Calculated properties

In2GaAlS6 (space group P-6m2), at 0.5 GPa / GGA-PBEsol / theoretical E_g^dir 0.408 eV
MgCdZn2O4 (space group P3m1, No. 156), (0001)-plane biaxial strain: -1.5% / HSE06@PBE / theoretical E_g^dir 1.888 eV
LiAgCl2 (space group R-3m, No. 166), -3% axial strain along [0001] at fixed cross-section / PBE0@PBE / theoretical E_g^dir 5.379 eV
CsAuTe (space group Pmma), -1.2% biaxial strain in the (001) plane / HSE06@PBE / theoretical E_g^dir 1.704 eV
InGaTe2, 2D sheet / LAK / theoretical E_g^dir 2.024 eV
cubic BaSnO3 (space group Pm-3m) / HSE06@PBE / theoretical E_g^dir 2.450 eV; vs measured: smallest direct gap = 3.1 eV (cubic perovskite, single crystal, optical transmission)
YLuO3 (space group P-3m1, No. 164), (0001)-plane biaxial strain: +0.5% / HSE06@PBE / theoretical E_g^dir 6.231 eV
CdZnSeTe (space group P3m1) / GGA-PBE / theoretical E_g^dir 0.624 eV
W2S3Se, 2D sheet, uniaxial ΔL/L_0 = +0.5% along the in-plane direction orthogonal to a shortest lattice vector / optB88-vdW / theoretical E_g^dir 1.865 eV
Cu2GaAlO4 (space group P-3m1, No. 164), +1% [11-20] uniaxial strain / GW (G0W0 from PBE) / theoretical E_g^dir 3.495 eV
CaPbHf2O6 (space group Pmm2) / HSE06@PBE / theoretical E_g^dir 4.709 eV
SnSiGe2O8 (space group P-1, No. 2), (001)-plane biaxial strain: +0.5% / BLYP / theoretical E_g^dir 1.068 eV
SrPbF4 (space group P4/mmm, No. 123), with the lattice vectors of SrCaF4 / DFT-LDA / theoretical E_g^dir 4.745 eV
GaAlSb2 (space group P3m1) / GW (G0W0 from PBE) / theoretical E_g^dir 0.737 eV
PbSnO3 (space group P4mm, No. 99), with the lattice vectors of PbTiO3 / PBE0 / theoretical E_g^dir 4.865 eV; vs measured: unstrained PbSnO3 (Fd-3m): band gap = 2.8 eV (powder, UV-vis diffuse reflectance)
4H-SiC, P63mc before relaxation / GFN1-xTB (tight binding) / theoretical E_g^dir 3.118 eV; vs measured: SiC (cubic, F-43m): smallest direct gap = 6.0 eV (300 K)
TlYS2 (space group R-3m, No. 166) / GW (G0W0 from PBEsol) / theoretical E_g^dir 3.355 eV
HfZrO4 (space group P-4m2, No. 115) / HSE / theoretical E_g^dir 5.991 eV
KCaZrNbO6 (space group F-43m, No. 216) / r²SCAN / theoretical E_g^dir 2.855 eV
AlB2N3 (space group Cm, No. 8) / r²SCAN+rVV10 / theoretical E_g^dir 4.098 eV
cubic perovskite CaHfO3 (space group Pm-3m, No. 221) / GW (G0W0 from PBE) / theoretical E_g^dir 5.466 eV
Li4ZnCd3As4 (space group P-43m, No. 215), pressure: 6 GPa / HSE / theoretical E_g^dir 1.216 eV
Ta3VO10 (space group Pm, No. 6), pressure: 12 GPa / HSE / theoretical E_g^dir 2.959 eV
GeBi4Te7 (space group P-3m1, No. 164) / rev-vdW-DF2 / theoretical E_g^dir 0.394 eV; vs measured: band gap = 0.21 eV (powder, temperature dependence of resistivity in the intrinsic region)